formula & symmetry & system & theory & result & expt. \\
\hline
Nb$_{6}$NiAl & Pm$\bar{3}$ & - & r2SCAN & magnetization M 0.00 Bohr magnetons per atom & - \\
Pt$_{5}$SbTe$_{2}$ & I4/mmm & (001) facet & r2SCAN+D4 & surface energy 0.35 J/m2 & - \\
LuHfC$_{2}$ & R$\bar{3}$m & - & r2SCAN & transport spin polarisation P$_{t}$ (negative for minority spin) 0.00 %; smallest principal value of the plasma frequency tensor 6.21 eV; highest Drude plasma frequency along any direction 6.36 eV; resistivity × mean free path (ρλ) 8.8 10⁻¹⁶ Ω m²; minimum ρλ over the transport axes 8.8 10⁻¹⁶ Ω m²; resistivity times electron mean free path along the axis where the product is largest 8.9 10⁻¹⁶ Ω m² & - \\
Cu$_{2}$ZnGeTe$_{4}$ & Pc & temperature: 300 & r2SCAN & c-axis phonon thermal conductivity κ$_{ph}$ at room temperature (Boltzmann transport equation, r²SCAN meta-GGA) 7.90 W/mK & Cu2ZnGeTe4 (I-4): thermal conductivity 3.8 W/(m K) (295 K, less the electrons' part, lattice part) \\
hexagonal ReB$_{2}$ & - & (10$\bar{1}$1) facet & r2SCAN & surface energy 3.93 J/m2 & - \\
Sc$_{4}$SbSeI$_{4}$ & P2/m & (001) facet & r2SCAN & WF 3.81 eV & - \\
Hg$_{2}$MoO$_{4}$ & P2$_{1}$/c & - & r2SCAN with independent particles and HSE06's gap & Abbe number 15.5; polarization anisotropy of the absorption onset 0.33 eV; ε$_{∞}$ (IPA) 4.50; maximum theoretical power conversion efficiency (PCE) of a solar absorber layer 500 nm thick 1.1 %; α at λ = 589 nm 0.00 per μm & - \\
Ir$_{2}$HgZnIn$_{4}$ & P4$_{2}$/m & temperature: 600, bands: hse06, carriers: holes, doping: 19 & strained cells' stresses (r2SCAN) & longitudinal modulus C$_{L}$ as entered in AMSET 175 GPa & - \\
TiNiSb & F$\bar{4}$3m & - & LDA & magnetization M 0.00 Bohr magnetons per atom & - \\
PbLaBi3Si3O13 & P63 & - & r2SCAN & calculated band gap 4.35 eV & - \\
ZnGa$_{2}$Te$_{4}$ & I$\bar{4}$2m & wavelength: 193 & HSE06 with independent particles & linear absorption coefficient at a wavelength of 193 nm from HSE06 hybrid-functional bands 153.02 per μm; independent-particle optical dielectric constant from the HSE06 band structure 8.28 & - \\
Se$_{8}$S & C2 & - & HSE06 & calculated min. direct gap 2.03 eV & - \\
CuScS2 & P63mc & - & r2SCAN & formation energy from the elements -1.49 eV atom⁻¹ & - \\
MgBeSiO4 & Cmcm & - & r2SCAN & calculated density 3.31 g/cm3; signed distance to the hull of all other phases (positive above) 78 meV/atom; atomisation energy per atom 6.03 eV atom⁻¹ & - \\
Ga$_{11}$Ti$_{2}$V$_{11}$O$_{48}$ & P1 & - & HSE06 & calculated band gap 3.17 eV & - \\
rock-salt SnAs & Fm$\bar{3}$m & (210) facet & r2SCAN & WF 4.48 eV & - \\